HSE06 run on ScIn4N5 (space group Cm), (010) surface, 7.0 Å film finished: calculated smallest direct gap = 1.663 eV
HSE06 run on CdZn3S4 (0 1 0) (space group Cm), 3.9 Å thick finished: calculated smallest direct gap = 3.957 eV [measured: Cd0.25Zn0.75S (alloy, P63mc): band gap 3.2 eV (film, optical absorption)]
HSE06 run on Sr2P (11-20) (space group R-3m), 8.9 Å thick (remark: doubtful: the gap is so narrow that the bands may be crossed or inverted) finished: calculated smallest direct gap = 0.409 eV
HSE03 run on Ca4O3F2 (space group C2/m), (001) surface, 14.3 Å film finished: calculated smallest direct gap = 4.934 eV
HSE06 run on Sr2AgBi (1 1 0) (space group Fm-3m), 11.2 Å thick finished: calculated smallest direct gap = 0.526 eV
HSEsol+SOC run on anti-K2NiF4-type K4OBr2 finished: calculated smallest direct gap = 2.163 eV
r2SCAN run on CaBi2O4 (0 0 1) (space group C2/m), 12.2 Å thick finished: calculated smallest direct gap = 2.665 eV
LDA run on BiSbSeTe2 (space group R-3m), two-dimensional (2D) nanosheet, 3L finished: calculated smallest direct gap = 0.354 eV
HSEsol run on MgCd2Se3 (space group Imm2) finished: calculated smallest direct gap = 1.998 eV
HISS run on Mg2Cd2HgS5 (space group Cm) finished: calculated smallest direct gap = 2.768 eV, hole mass (harmonic mean over directions) = 0.559 m_e
HSE06 run on Rb2NiS2 (space group Immm) finished: calculated smallest direct gap = 3.079 eV
r²SCAN+D3(BJ) run on Sn3S2Se4 (space group C2/m) finished: calculated smallest direct gap = 1.189 eV
HSE06 run on Hg2Zn2STe3 (0 1 0) (space group Cm), 4.3 Å thick finished: calculated smallest direct gap = 2.859 eV
HSE06 run on CaH2F4 (space group Fddd) finished: calculated smallest direct gap = 9.997 eV
r2SCAN run on SrSn2Te3 (11-20) (space group P-3m1), 9.0 Å thick finished: calculated smallest direct gap = 1.522 eV
PBEsol run on GeO2 (0 0 1) (space group C2/m), 10.6 Å thick finished: calculated smallest direct gap = 2.566 eV [measured: bulk GeO2 (rutile, P42/mnm): band gap 4.68 eV (10 K, optical absorption)]
mBEEF run on YLuS3 (1 1 0) (space group Cmcm), 3.6 Å thick finished: calculated smallest direct gap = 1.292 eV
sX-LDA run on FrLuS2 (space group R-3m), (11-20) surface, 6.0 Å film finished: calculated smallest direct gap = 2.081 eV
HSE06+D3(BJ) run on HfSeTe (space group C2/m), two-dimensional (2D) nanosheet, 3L finished: calculated smallest direct gap = 0.637 eV
HSE12 run on Rb3HCl2 (space group P-3m1) finished: calculated smallest direct gap = 5.126 eV
PBEsol run on BaSe2S (space group P-42_1m) finished: calculated smallest direct gap = 1.030 eV
HISS run on HgZn2S3 (1 1 0) (space group P2_1), 3.8 Å thick finished: calculated smallest direct gap = 3.710 eV
HSE06 run on YMoN3 (0 1 0) (space group P2_1/m), 5.4 Å thick finished: calculated smallest direct gap = 2.116 eV
LDA run on Cs2PdTe2 (space group Immm) finished: calculated smallest direct gap = 1.226 eV